formula  symmetry  case  functional  remark  result  experiment
CdCl2-type NiCl2  R-3m  at 1.5 GPa  PET-OMat-S+D3(BJ) (machine-learned potential)  -  min. optical phonon freq. at Γ (imag. as negative) 173.3 cm⁻¹  -
HFeO2  Pmn21  -  PBEsol  -  DOS near EF (about ±0.2 eV) 0.460 states/eV per atom; spin polarisation near the Fermi level -99.67 %; largest on-site spin moment 0.916 μB; structural energy difference relative to the Pnma form -17.59 meV per atom  HFeO2 (Pnma): ordered moment 3.64 μB (for Fe, at 65 K, by neutron diffraction, on a powder)
AlB5N4P2  Cm  at 4 GPa  PBE0@PBE  -  computed bandgap energy 1.92 eV  -
Al3Ir  R-3m  uniaxially strained by -2.4% along [1-100]  PBEsol  doubtful  average electron speed at the Fermi level 6.444 10⁵ m/s  -
GeSnO3  Pm-3m  -  PBEsol  -  cell volume per atom 13.2 A^3/atom  -
YIn3Sc2N6  Cm  -  PET-OMat-S (machine-learned potential)  -  formation energy per atom -0.79 eV/atom  -
ZrSSe  P3m1  -  PBE+D3(BJ)  -  computed bandgap energy 0.16 eV  ZrSSe (alloy, P-3m1): band gap 1.32 eV (optical absorption)
CoNi6O8  I4/mmm  -  r²SCAN  -  largest on-site spin moment 1.610 μB  -
VCu3O4  I-42m  at 6 GPa  PBE  -  ΔV/V -4.448 %  -
WSe3  P4/nmm  -  r2SCAN+rVV10  -  elastic stiffness c11 79.11 GPa; elastic stiffness c12 49.35 GPa; elastic stiffness c13 7.81 GPa; elastic stiffness c33 19.61 GPa; elastic stiffness c44 -0.28 GPa  -
tetragonal TiBaO3  P4mm  (001) biaxial strain, ε = -0.75%  rigid-ion Morse (force field)  doubtful; without LO-TO splitting  highest Γ-point phonon frequency 652 cm⁻¹  unstrained TiBaO3 (P4mm): highest zone-centre phonon 515 cm⁻¹ (single crystal, Raman)
Mn2GaAlGe2  P4mm  -0.8% biaxial strain in the (110) plane  PBE  -  density of states at the Fermi energy 0.654 states/eV per atom; spin polarisation near the Fermi level -62.62 %; largest on-site spin moment 1.845 μB  -
MoSeS  P-6m2  +0.75% biaxial strain in the (0001) plane  LDA  -  conduction-band effective mass 0.69 m_0  -
InGaAsBi  Pmm2  -  PET-MAD-S 1.6 (machine-learned potential)  -  cell volume per atom 30.1 A^3/atom  -
FeRhPd2  Fm-3m  on the lattice of FeCoPd2  PBEsol  -  DOS near EF (about ±0.2 eV) 1.257 states/eV per atom; average electron speed at the Fermi level 2.823 10⁵ m/s; spin polarisation near the Fermi level -1.39 %; largest on-site spin moment 2.964 μB  -
SnSi4  Cm  +1% biaxial strain in the (010) plane  MACE-MPA-0 (machine-learned potential)  -  elastic strain energy 2.057 meV per atom; average in-plane stress (tensile positive) 1.424 GPa  -
GaNi2As  Pmn2_1  uniaxially strained by +2% along [010]  PBE  -  unit-cell edge length a 3.432 angstrom; cell parameter along the b axis 5.559 angstrom; unit cell dimension c 5.821 angstrom; theoretical density 7.837 g/cm³; mean nearest-neighbour distance 2.376 angstrom; smallest first-neighbour distance of nickel 2.336 angstrom  -
HgCdAsI  R3m  (0001) biaxial strain, ε = -3%  PBE  -  elastic strain energy 17.77 meV per atom; average in-plane stress (tensile positive) -2.711 GPa  -
RhSi  P2_1/c  (100) biaxial strain, ε = -0.5%  r²SCAN  doubtful  DOS near EF (about ±0.2 eV) 0.078 states/eV per atom  -
Sn2CGe  Pmn2_1  -  PET-OMAD-S (machine-learned potential)  -  cell volume per atom 21.2 A^3/atom  -
ZnMgO2  P3m1  uniaxially strained by -1% along [0001]  rigid-ion Morse (force field)  -  cell volume per atom 11.8 A^3/atom  -
perovskite VLaO3  Pnma  AFM stacking of FM (010) layers  PBE  -  total magnetic moment per atom 0.00 μB/atom  -
ZrHf3O8  P-4m2  constrained to the Hf3TiO8 lattice  r²SCAN  -  conduction-band effective mass 1.09 m_0  -
TaLiTeO6  Imma  -  r2SCAN+D3(BJ)-ATM  -  conduction-band effective mass 0.65 m_0  -
MnAl2O4 spinel  Fd-3m  -  PBEsol  -  largest on-site spin moment 3.861 μB  ordered moment 3.3 μB (spinel, for Mn, neutron diffraction)
Ga4MnBaO8  Imm2  -  PBE+U  -  cell volume per atom 13.8 A^3/atom  -
B2NP  Cm  -  GFN1-xTB (tight binding)  -  Hill shear modulus 94.20 GPa; VRH Young's modulus 242.6 GPa; Poisson's ratio (Voigt–Reuss–Hill average) 0.288; isotropic aggregate VP 10.60 km s⁻¹; polycrystalline transverse sound velocity 5.786 km s⁻¹; θD from elastic constants 897.0 K  -
MoSiC2  P3m1  +1.5% uniaxial strain along [0001]  LDA  -  cell volume per atom 11.3 A^3/atom  -
Mo2TaCN2  P-6m2  -  PET-OMAD-S (machine-learned potential)  -  elastic stiffness c44 195.4 GPa; Poisson's ratio (Voigt–Reuss–Hill average) 0.256; isotropic aggregate VP 7.332 km s⁻¹; polycrystalline transverse sound velocity 4.202 km s⁻¹; θD from elastic constants 640.3 K  -
InTe  R3m  -  PET-OMAD-S+D3(BJ) (machine-learned potential)  -  min. optical phonon freq. at Γ (imag. as negative) 31.49 cm⁻¹  -
Au3In3N2Bi2  P4mm  -  PBEsol  -  unit-cell edge length a 4.372 angstrom; unit cell dimension c 10.81 angstrom; theoretical density 11.10 g/cm³; mean nearest-neighbour distance 2.401 angstrom  -
MoWO6  P4cc  -  PBEsol  doubtful  hole effective mass (harmonic mean over directions) 1.811 m_0  -